Computed values

Q: What does HSE06 hybrid DFT give for rhombohedral In(OH)$_{3}$ (No. 148)?
A: The volume is 9.1 Å³/atom.

Q: What does HSE06 hybrid DFT give for monoclinic CeMoO$_{4}$Cl (No. 7)?
A: The volume is 15.9 Å³/atom.
In experiments on it, the volume is 15.71 Å³/atom (297 K, diffraction).

Q: What does AM05 give for PrRu4P12 (Im-3) (remark: 4f moments left out)?
A: The magnetic moment is 0.00 μB/atom.

Task: estimate the HSEsol result for lawrencite (FeCl$_{2}$) (No. 166).
Answer: volume 22.8 Å³/atom
In the lab, it shows a volume of 21.91 Å³/atom (diffraction).

Q: What does revPBE+D3 give for zinc-blende AlN?
A: The theoretical least direct gap is 4.24 eV.
In experiments on AlN (F-43m), the smallest direct gap is 5.93 eV (film, spectroscopic ellipsometry).

Task: estimate the PET-MAD, harmonic, on a structure that the potential relaxed and DFT didn't result for diamond-cubic Ge (No. 227) (remark: the same as without the splitting, since it has no polar mode).
Answer: highest phonon at Γ with LO-TO splitting 286 cm⁻¹
Experiment gives it a zone-centre LO phonon of 301 cm⁻¹ (300 K).

Q: What does GGA-PBE give for Ba6Ge25 (P4132)?
A: The volume is 26.1 Å³/atom.

Task: estimate the r2SCAN-L result for zinc-blende BeSe (F-43m).
Answer: lattice constant a 5.166 Å
When it is measured, a = 5.14 Å (cF8).

Q: What does HSE06+D3 give for rhombohedral NaBO$_{2}$ (No. 167)?
A: The theoretical band gap is 6.15 eV.

Q: What does HSEsol give for tetragonal BaWO$_{4}$?
A: The theoretical band gap is 6.38 eV.

Task: estimate the PBE+D3 result for 3R-CuCrO$_{2}$ (remark: without LO-TO splitting).
Answer: highest zone-center phonon 672 cm-1
Experiment gives it a highest zone-centre phonon of 702.7 cm⁻¹ (3-layer polytype, powder, Raman).

Task: estimate the rVV10 result for orthorhombic CrAs.
Answer: formation energy -0.09 eV/atom

Task: estimate the r2SCAN0 result for AsSeI (P21/c).
Answer: lattice constant a 9.231 Å, lattice constant b 4.459 Å, lattice constant c 13.086 Å and cell angle β 131.40 degrees

Q: What does B3LYP give for X2-Y$_{2}$SiO$_{5}$ (No. 15)?
A: The theoretical band gap is 6.71 eV.
When it is measured, the optical gap is 6.69 eV (8 K).

Task: estimate the r2SCAN meta-GGA result for Ca2MgSi2O7 (P-421m).
Answer: electronic permittivity 2.75

Task: estimate the r2SCANh result for α-CuN$_{3}$ (on the r2SCAN structure).
Answer: theoretical least direct gap 2.07 eV
In experiments on it, the band gap is 4.17 eV.

Q: What does G0W0@PBE give for hexagonal Hg$_{3}$AsS$_{4}$Br (No. 186) (on the r2SCAN structure)?
A: The theoretical least direct gap is 2.69 eV.

Q: What does BEEF-vdW give for tetragonal TiAu$_{2}$ (No. 139)?
A: The lattice constant a is 3.479 Å and the lattice constant c is 8.724 Å.
In the lab, it shows a = 3.43, c = 8.538 Å (diffraction).

Q: What does DFT-LDA give for CaSi2B2O8 (Pnma)?
A: The lattice constant a is 7.939 Å, the lattice constant b is 7.652 Å and the lattice constant c is 8.674 Å.
When CaSi2B2O8 (Pnma) is measured, a = 8.047 Å (powder, 298 K, Guinier-Hagg XRD with Si standard, on the paper's own axes).

Task: estimate the HSEsol result for chalcopyrite ZnSnAs2 (I-42d).
Answer: lattice constant a 5.825 Å and lattice constant c 11.667 Å
When ZnSnAs2 (I-42d) is measured, a = 5.851, c = 11.704 Å (chalcopyrite, 298 K).

Q: What does vdW-DF-cx give for YAl2 (Fd-3m)?
A: The lattice constant a is 7.830 Å.
As measured, YAl2 (Fd-3m) has a = 7.864 Å (X-ray diffraction).

Q: What does r2SCAN meta-GGA give for monoclinic PbCrO$_{4}$ (No. 14)?
A: The bulk modulus is 48 GPa.
Experiment gives it a bulk modulus of 57 GPa (powder, 295 K, X-ray diffraction in a diamond cell).

Q: What does r2SCANh give for LuNiC2 (Amm2)?
A: The Debye temperature is 511 K.
Measurements on LuNiC2 (monoclinic CDW superstructure, Cm) find a Debye temperature of 500 K (single crystal, calorimetric, low temperature specific heat).

Q: What does RPBE give for cubic double perovskite Ba$_{2}$ZnWO$_{6}$?
A: The volume is 14.2 Å³/atom.
Measurements on it find a volume of 13.37 Å³/atom (diffraction).